First-principles data

| Formula | Symmetry | System | Method | Remark | Result | experiment |
|---|---|---|---|---|---|---|
| cubic IrRhZnGa | F-43m | - | hybrid DFT (HSE06) | - | lowest optical phonon at the zone centre (negative if imaginary) 173.5 cm⁻¹ | - |
| Cd4Zn4S7Se | P3m1 | - | hybrid DFT (HSE06) | - | calculated band gap 1.8 eV | - |
| tetragonal indium orthotantalate (InTaO₄) | I4₁/a | with the lattice vectors of BiTaO₄ | r²SCAN+D3(BJ) | - | mean electronic relative permittivity 4.806; long-wavelength refractive index (mean over directions) 2.192; birefringence (extraordinary less ordinary index) -0.130 | - |
| AlGeSb | R-3m | - | DFT-PBEsol | - | elastic constant C33 111.9 GPa; elastic constant C44 23.35 GPa; Poisson's ratio (Hill average) 0.288; Vickers hardness (empirical estimate) 4.017 GPa; longitudinal speed of sound in a polycrystal 4.474 km/s; transverse speed of sound in a polycrystal 2.441 km/s | - |
| monoclinic Ga₃AlN₃As | Pm | - | DFT (LDA) | doubtful: it includes the strain energy of another functional's geometry | energy of formation -0.6 eV/atom | - |
| Li3SbSe2S2 | Fmm2 | - | hybrid DFT (HSE06) | - | mean distance from Se to its 4 nearest neighbours 2.538 Å | - |
| SrLa2ZrO6 | R-3 | - | WC | - | volume 16 Å³/atom | - |
| tetragonal CaPd₂Zn₂ | I4/mmm | - | vdW-DF2 | - | volume 21 Å³/atom | - |
| tetragonal VRh₂Ni | P4/mmm | - | r²SCAN+rVV10 | - | energy of formation -0.3 eV/atom | - |
| baddeleyite-type TaNO | - | (001) biaxial strain, ε = +1% | PET-MAD-S 1.6 (machine-learned potential) | - | energy relative to the unstrained cell 3.543 meV/atom; mean in-plane stress, positive in tension 5.308 GPa | - |
| cubic antiperovskite Sr₃SiO | Pm-3m | - | DFT (LDA) | - | lowest optical phonon at the zone centre (negative if imaginary) 67.35 cm⁻¹ | - |
| Hf2TaIn | P4/mmm | - | DFT (r2SCAN) | - | density 13.00 g/cm³; mean distance to the nearest neighbour 2.971 Å; lattice constant a 3.508 Å; lattice constant c 6.773 Å; mean distance from the Ta site to its 8 nearest neighbours 2.937 Å | - |
| CaZn2N2 | P-3m1 | - | RS-DDH | - | calculated band gap 1.6 eV | band gap 1.9 eV (crystalline CaZn2N2, powder, 300 K, optical absorption) |
| tetragonal InGa₄P₅ | I-4m2 | - | DFT-PBEsol | - | elastic constant C13 58.80 GPa; elastic constant C33 125.9 GPa; elastic constant C44 59.69 GPa; Poisson's ratio (Hill average) 0.255; Vickers hardness (empirical estimate) 7.138 GPa; longitudinal speed of sound in a polycrystal 5.769 km/s | - |
| rhombohedral In₄AlP₄Sb | R3m | - | PET-MAD-S 1.6 (machine-learned potential) | - | energy of formation -0.4 eV/atom | - |
| tetragonal In₂AgZn | P4mm | - | PET-MAD-S 1.6 (machine-learned potential) | - | lowest optical phonon at the zone centre (negative if imaginary) 24.03 cm⁻¹ | - |
| CaPd2PSi | I4mm | - | RPA@r²SCAN | - | energy of formation -0.8 eV/atom | - |
| cubic BeAlB | F-43m | - | hybrid DFT (HSE06) | doubtful | calculated smallest direct gap 2.955 eV | - |
| monoclinic GeFBr | C2/m | - | r²SCAN+rVV10 | without LO-TO splitting | top optical phonon 506 cm-1 | - |
| cubic HfTi₃CN₃ | Pm-3m | - | DFT (r2SCAN) | - | Poisson's ratio (Hill average) 0.210; longitudinal speed of sound in a polycrystal 8.560 km/s; transverse speed of sound in a polycrystal 5.184 km/s; elastic Debye temperature 785.3 K | - |
| rhombohedral Ba₃Mg₃Sb₂AsH₃ | R3 | - | MACE-MPA-0 (machine-learned potential) | - | lowest optical phonon at the zone centre (negative if imaginary) 64.43 cm⁻¹ | - |
| tetragonal K₃InBr₄ | I4/mmm | - | DFT (r2SCAN) | - | lattice constant a 6.608 Å; lattice constant c 13.25 Å; density 3.167 g/cm³; mean distance to the nearest neighbour 3.299 Å; shortest distance from In to its first shell of neighbours 3.304 Å; longest distance from In to its first shell of neighbours 3.334 Å | - |
| rhombohedral Zn₇Se₅Te₂ | R3m | - | PET-OMat-S+D3(BJ) (machine-learned potential) | - | elastic constant C44 21.26 GPa; Poisson's ratio (Hill average) 0.309; longitudinal speed of sound in a polycrystal 4.081 km/s; transverse speed of sound in a polycrystal 2.146 km/s; elastic Debye temperature 246.9 K | - |
| LaBr2 | R3m | -1.2% biaxial strain in the (0001) plane | r²SCAN+D3(BJ) | - | lowest optical phonon at the zone centre (negative if imaginary) 85.32 cm⁻¹ | - |